Calculations on tetragonal CaRhSn (P4/nmm, tetragonal) with r2SCAN+D3(BJ)-ATM yield a volume of 23 Å³/atom.

With DFT (PBEsol), we obtain for monoclinic ordered Mo0.25W0.75C (Cm, monoclinic) a density of states within about 0.4 eV of the Fermi level of 0.437 states/eV per atom, a shear modulus (Hill average) of 99.06 GPa, a Young's modulus (Hill average) of 259.9 GPa, a highest zone-centre vibration of the computed cell of 682.3 cm⁻¹, an energy of mixing from WC and MoC in the Cmcm structure of -4.617 meV/atom and a Poisson's ratio (Hill average) of 0.312.

With r2SCAN meta-GGA, we obtain for tetragonal ordered K0.5Na0.5ZnBi (P4mm, tetragonal) a formation energy of -0.3 eV/atom.

Calculations on β-krypton(II) fluoride (P4_2/mnm, tetragonal) (at a pressure of 1.5 GPa) with r2SCAN+rVV10 (remark: without LO-TO splitting) yield a highest zone-center phonon of 529 cm-1.

With DFT (PBEsol), we obtain for rhombohedral ordered AgSn0.5Ge0.5Br3 (R3, rhombohedral) a lowest optical phonon at the zone centre (negative if imaginary) of 28.78 cm⁻¹, a mean electronic relative permittivity of 6.364 and a long-wavelength refractive index (mean over directions) of 2.523.

Calculations on orthorhombic Ta2Ni (Fmmm, orthorhombic) with DFT-LDA yield a volume of 15 Å³/atom. When Ta2Ni (I4/mcm) is measured, the volume is 15.55 Å³/atom (diffraction).

Calculations on rhombohedral SrAg2PbCl6 (R-3, rhombohedral) (at a pressure of 3 GPa) with DFT (PBEsol) (remark: without LO-TO splitting) yield a highest zone-center phonon of 249 cm-1.

Calculations on rhombohedral CsK2InCl6 (R3, rhombohedral) with DFT-LDA yield a lowest optical phonon at the zone centre (negative if imaginary) of 42.04 cm⁻¹.

With DFT (PBEsol), we obtain for hexagonal Zr2In (P6_3/mmc, hexagonal) a lowest optical phonon at the zone centre (negative if imaginary) of 62.59 cm⁻¹, a resistivity from phonons at 300 K (in the basal plane) of 92.35 μΩ cm, a resistivity from phonons at 300 K (along c) of 32.92 μΩ cm, an electron-phonon coupling constant λ of 0.702 and an electrons' mean free path at 300 K of 2.256 nm.

With r2SCAN meta-GGA, we obtain for Rb2Li2Cd2Se3S (C2) a lattice constant a of 6.090 Å, a lattice constant b of 14.28 Å, a lattice constant c of 6.091 Å, a density of 4.256 g/cm³, a mean distance to the nearest neighbour of 2.797 Å and a β of the conventional cell of 90.20 °.

Calculations on hexagonal BaGa2Sn3 (P6/mmm, hexagonal) with r2SCAN+SOC yield a volume of 28 Å³/atom.

Calculations on Mg3Pt2Au (P4/mmm) (+1.5% biaxial strain in the (110) plane) with HSE06 hybrid DFT yield a calculated band gap of 0.0 eV.

With r2SCAN meta-GGA, we obtain for orthorhombic TiAl2 (Cmcm, orthorhombic) (cell parameters taken from MoAl2) (remark: doubtful) a Drude plasma energy (mean over directions) of 4.092 eV and a resistivity times mean free path, ρλ (mean over directions) of 13.29 10⁻¹⁶ Ω m².

Calculations on monoclinic Ga2AlP2As (Cm, monoclinic) with r2SCAN meta-GGA yield a volume of 21 Å³/atom.

With MACE-MPA-0 (machine-learned potential), we obtain for Mg2LiTlSe4 (Cm) a formation energy of -0.9 eV/atom.

With r2SCAN meta-GGA, we obtain for rhombohedral SrMnF6 (R-3m, rhombohedral) a hole mass (harmonic mean over directions) of 4.260 m_e and a largest spin moment on one atom of 2.565 μB.

Calculations on trigonal carborundum (SiC) (P3m1, trigonal) (ε_biax = +3% in the (11-20) plane) with HSE06 hybrid DFT yield a calculated band gap of 2.4 eV. Experiment gives unstrained SiC (phase not stated) a band gap of 3.26 eV.

With DFT-LDA, we obtain for tetragonal Rb2MgGeTe4 (I-42m, tetragonal) a volume of 33 Å³/atom.

Calculations on rhombohedral Pb3MgSe2Te2 (R3m, rhombohedral) with HSE06 hybrid DFT yield a formation energy of -0.7 eV/atom.

Calculations on orthorhombic Ta5Pt (Cmmm, orthorhombic) with PET-OMAD-S (machine-learned potential) yield a highest zone-centre vibration of the computed cell of 182.1 cm⁻¹.

With vdW-DF-C09, we obtain for Sr2Cu (Pnnm) a bulk modulus of 22 GPa.

With DFT (PBEsol), we obtain for InAl2P2Sb (Cm) a volume of 25 Å³/atom.

With HSE06 hybrid DFT, we obtain for rhombohedral CaSnS3 (R-3c, rhombohedral) a calculated band gap of 1.1 eV. When CaSnS3 (orthorhombic, Pnma) is measured, the band gap is 1.72 eV (film).

With CHGNet 0.3.0 (machine-learned potential), we obtain for Ba2MgInZn2Ga4 (C222) (-0.5% biaxial strain in the (001) plane) an energy relative to the unstrained cell of 0.125 meV/atom and a mean in-plane stress, positive in tension of -0.137 GPa.

With r2SCAN meta-GGA, we obtain for monoclinic Sr2Zn2In2GaSn3 (C2, monoclinic) a formation energy of -0.4 eV/atom.

Calculations on FeIn2 (Fmmm) with vdW-DF-cx (remark: not the ground state; doubtful: it includes the strain energy of another functional's geometry) yield a formation energy of 0.1 eV/atom.

With rev-vdW-DF2, we obtain for Y2PtNi (P4/mmm) (remark: doubtful) a mean Fermi velocity of 5.911 10⁵ m/s.

With DD-r2SCANH, we obtain for rhombohedral Mg7S2Se3Te2 (R3m, rhombohedral) a calculated band gap of 3.0 eV.

With DFT (PBEsol), we obtain for rhombohedral BaCaBiPO6 (R3, rhombohedral) a hole mass (harmonic mean over directions) of 1.671 m_e, a shear modulus (Hill average) of 52.00 GPa, a Young's modulus (Hill average) of 138.4 GPa, an elastic constant C11 of 223.7 GPa and an elastic constant C12 of 105.1 GPa.

With DFT (PBEsol), we obtain for tetragonal Cs2SeI4 (I4/mmm, tetragonal) (ε_biax = -1.5% in the (001) plane) a calculated smallest direct gap of 1.547 eV.

Calculations on orthorhombic ordered Sr0.5Ca0.5ZrO3 (Pmc2_1, orthorhombic) with r2SCAN meta-GGA (remark: without LO-TO splitting) yield a highest zone-center phonon of 778 cm-1.

With r2SCAN+rVV10, we obtain for IrCo2Al3 (Cmmm) a density of states within about 0.2 eV of the Fermi level of 0.371 states/eV per atom.